Within DFT-PBE, HfOs2 (P63/mmc) (uniaxially strained by +0.75% along [11-20]) is found to have a theoretical band gap Eg of 0.00 eV. In experiments on unstrained HfOs2 (C14, P63/mmc), the band gap is 0 eV (a metal, no gap).
Within DFT-PBE, ScGa2AlO6 (Cm) (at 3 GPa) is found to have a theoretical band gap Eg of 3.26 eV.
CeNiGa (P-62m) was studied in DFT (LDA), where its theoretical band gap Eg equals 0.00 eV.
Mg2SnTiO6 (Pmm2) was studied in revPBE, where its theoretical band gap Eg equals 2.25 eV.
Al4NPAs2 (I-4) was studied in DFT-HSE06, where its theoretical band gap Eg equals 1.62 eV.
Ba2BiTaO6 (Pmm2) was studied in DFT-r2SCAN, where its theoretical band gap Eg equals 2.20 eV. When Ba2BiTaO6 (R-3) is measured, the band gap is 3.2 eV (film, 40 nm, optical absorption).
Within PBE+D3(BJ), Ca4BiI5 (I4/mmm) is found to have a theoretical band gap Eg of 1.67 eV.
Within DFT-PBE, Sr2AlTaO6 (P4/mmm) (+1% uniaxial strain along [100], other dimensions held) is found to have a theoretical band gap Eg of 1.12 eV.
GeSi3 (C2/m) (at 4 GPa) was studied in GW (G0W0 from PBE), where its theoretical band gap Eg equals 0.93 eV.
Within PBE+D3(BJ), HfMo2ReS8 (P3m1) (with the lattice vectors of TiMo2ReS8) is found to have a theoretical band gap Eg of 0.00 eV.
Within GW (G0W0 from PBE), ferroelectric lithium niobate (uniaxially strained by +1.6% along [0001]) is found to have a theoretical band gap Eg of 5.00 eV. Experiment gives unstrained LiNbO3 (R3c) a band gap of 3.9 eV.
Within PBE0@PBE, CsPbBr3 (Pm-3m) (on the lattice of CsPbI3) is found to have a theoretical band gap Eg of 3.62 eV.